Simulation summary

## orthorhombic PbScInS4 in No. 62
r2SCAN+rVV10 results
formation energy: -1.3 eV per atom

## orthorhombic PbSeO4 in No. 31
DFT (r2SCAN) results
formation energy: -1.0 eV per atom
lab value: PbSeO4 (P21/c): formation enthalpy -622.3 kJ/mol (powder, 298 K, precipitation calorimetry)

## hexagonal LiNi2Sn3 in No. 187
DFT (PBEsol) results
formation energy: -0.3 eV per atom

## VO2F in Cc, no spin
r2SCAN+rVV10 results
formation energy: -2.7 eV per atom

## tetragonal ScBeSi in No. 129
DFT (r2SCAN) results
formation energy: -0.5 eV per atom

## cubic NaTl2YCl6 in No. 225
r2SCAN+rVV10 results
formation energy: -2.0 eV per atom

## monoclinic Sn3O4 in No. 14
hybrid DFT (HSE06) results
formation energy: -1.4 eV per atom

## trigonal La2UO6 in No. 164
DFT (r2SCAN) results
formation energy: -3.7 eV per atom

## monoclinic Zr5Ti9S28 in No. 10
r2SCAN+rVV10 results
formation energy: -1.6 eV per atom

## TbMnN2 in P4/mmm
DFT (r2SCAN) results
formation energy: -1.2 eV per atom

## tetragonal Ga4GeSiTe2 in No. 112
DFT (r2SCAN) results
formation energy: -0.2 eV per atom

## tetragonal Pd5HgSe in No. 123
DFT (r2SCAN) results
formation energy: -0.2 eV per atom